{"formula": "AlCeCaGeO6", "sg": "R3", "xc": "PBEsol", "f-electron excitation energy to the unoccupied bands in the Hubbard-I approximation [eV]": 4.2}
{"formula": "Al2RbCsTe4", "sg": "C2/c", "xc": "r²SCAN+rVV10", "bulk modulus B [GPa]": 22}
{"formula": "Ti3AlSiN6", "sg": "P21/m", "case": "(001) slab", "xc": "r2SCAN", "surface energy [J/m2]": 0.4}
{"formula": "HgCd3", "sg": "P-3m1", "xc": "r²SCAN+rVV10", "crystallographic density Dx [g/cm^3]": 10.25, "energy of cohesion [eV/atom]": 1.16, "D(EF) [per eV per atom]": 0.28}
{"formula": "Nb3Al2C", "sg": "P4132", "xc": "r2SCAN", "heat of formation [eV/atom]": -0.6}
{"formula": "GaIr3", "sg": "P63/mmc", "xc": "r2SCAN", "crystallographic density Dx [g/cm^3]": 18.85, "E_compound − E_competing phases [meV per atom]": 163, "energy of cohesion [eV/atom]": 6.11, "D(EF) [per eV per atom]": 0.64}
{"formula": "magnesium aluminate", "sg": "R-3m", "xc": "HSE06", "calculated electronic band gap [eV]": 4.2}
{"formula": "GaAlO3", "sg": "R3c", "xc": "HSE06", "calculated smallest direct band-gap energy Eg,dir [eV]": 6.01, "calculated band gap with SOC [eV]": 5.92, "crystallographic density Dx [g/cm^3]": 5.33, "E_compound − E_competing phases [meV per atom]": 20, "experimental value": "GaAlO3 (alloy, R-3c): band gap 6.45 eV (film, XPS energy-loss onset)"}
{"formula": "GaNi3Mn2", "sg": "P63/mmc", "xc": "r2SCAN", "highest magnetic moment on any atom [Bohr magnetons]": 3.99, "magnetisation μ0M [T]": 0.00, "magnitude of the spin polarisation P at the Fermi energy [%]": 0.00, "E(lowest non-FM order) − E(FM) [meV per magnetic atom]": -7}
{"formula": "Hf2ScCaN4", "sg": "Imma", "xc": "r2SCAN", "crystallographic density Dx [g/cm^3]": 8.51, "E_compound − E_competing phases [meV per atom]": 27, "energy of cohesion [eV/atom]": 6.69, "D(EF) [per eV per atom]": 0.15}
{"formula": "aluminum telluride", "sg": "Cc", "case": "(201) slab", "xc": "r2SCAN", "surface energy [J/m2]": 0.3}
{"formula": "FeZr3Sb3", "sg": "Cmc21", "case": "(130) slab", "xc": "r2SCAN", "workfunction [eV]": 4.1}
{"formula": "GaIn5Rh3Te", "sg": "Fmm2", "xc": "r2SCAN", "crystallographic density Dx [g/cm^3]": 8.87, "E_compound − E_competing phases [meV per atom]": 66, "energy of cohesion [eV/atom]": 3.78, "D(EF) [per eV per atom]": 0.28}
{"formula": "MgTe2O5", "sg": "Pbcn", "case": "(111) slab", "xc": "r2SCAN", "surface energy [J/m2]": 0.5}
{"formula": "MoVZn2RbO8", "sg": "P21/c", "xc": "r²SCAN+U", "modulus of rigidity (G) [GPa]": 11, "modulus of elasticity in tension [GPa]": 28}
{"formula": "La3YIr2", "sg": "R-3m", "xc": "r2SCAN", "heat of formation [eV/atom]": -0.7}
{"formula": "nickel", "case": "(110) slab", "xc": "r2SCAN", "surface energy [J/m2]": 2.5, "experimental value": "Ni (Fm-3m): mean surface energy 1.86 J/m² (in ultra high vacuum or helium)"}
{"formula": "Fe2NdSi2", "sg": "I4/mmm", "xc": "r2SCAN", "crystallographic density Dx [g/cm^3]": 6.28, "E_compound − E_competing phases [meV per atom]": -1, "D(EF) [per eV per atom]": 0.28}
{"formula": "ScCdTeS", "sg": "I4/mmm", "xc": "r2SCAN", "bulk modulus B [GPa]": 45}
{"formula": "Ni3YGe3", "sg": "P4/nmm", "case": "(001) slab, non-spin-polarized", "xc": "r2SCAN", "surface energy [J/m2]": 0.8}
{"formula": "Mg3Lu2O6", "sg": "Fddd", "xc": "HSE06", "calculated electronic band gap [eV]": 5.8}
{"formula": "Al7Cu24Sb", "sg": "Imm2", "xc": "r2SCAN", "cell volume per atom [Å³ per atom]": 12}
{"formula": "Cu2B3N3I2", "sg": "P321", "xc": "r2SCAN", "heat of formation [eV/atom]": -0.9}
{"formula": "GaSbTe", "sg": "Pnma", "case": "(001) slab", "xc": "r2SCAN", "surface energy [J/m2]": 0.3}